With GFN1-xTB (tight binding), we obtain for a sheet of WSSe a lowest zone-centre optic mode frequency (negative when imaginary) of 97.40 cm⁻¹.
With optB88-vdW, we obtain for Sn4SSe2Te in Pm a hole effective mass (harmonic mean over directions) of 0.656 m_e.
Calculations on SnSi7 in P-43m (on the lattice of Si7Ge) with DFT (r2SCAN) yield a polycrystalline shear modulus in the Voigt-Reuss-Hill approximation of 61.47 GPa, a VRH-averaged elastic modulus E of 155.9 GPa, a C11 of 173.5 GPa, a C12 of 81.60 GPa and a C44 of 74.67 GPa.
With DFT-PBE, we obtain for NbMoCr2N2 in P4mm a Drude ħω_p (rms average over x, y and z) of 4.643 eV, an intraband plasma frequency ω_p (E ∥ ab) of 5.457 eV, a Drude plasma energy ħω_p along the c axis of 2.261 eV, an orientationally averaged ρλ figure of merit of 12.39 10⁻¹⁶ Ω m², a product of resistivity and electron mean free path in the ab plane of 9.275 10⁻¹⁶ Ω m² and a ρ × λ parallel to the c axis of 37.74 10⁻¹⁶ Ω m².
With PET-OMat-S+D3(BJ) (machine-learned potential), we obtain for B3As3N8 in Pm a V/N of 9.8 Å^3/atom.
Calculations on ordered W0.5Mo0.5N in P-3m1 (+2.4% biaxial strain in the (0001) plane, other dimensions held) with DFT-PBEsol yield a N(E) within ~0.2 eV of E_F of 0.453 states/eV per atom, an avg. Fermi velocity v_F of 7.061 10⁵ m/s, a strain energy per atom of 29.66 meV per atom and a mean biaxial stress (tension positive) of 18.75 GPa.
With DFT-PBEsol, we obtain for AgPd2AuSb2 in P3m1 a N(E) within ~0.2 eV of E_F of 0.415 states/eV per atom.
With PET-OMAD-S (machine-learned potential), we obtain for hexagonal molybdenum disilicide (+1.2% biaxial strain in the (0001) plane) a V/N of 13.4 Å^3/atom. When unstrained MoSi2 (I4/mmm) is measured, the volume is 13.42 Å³/atom (diffraction).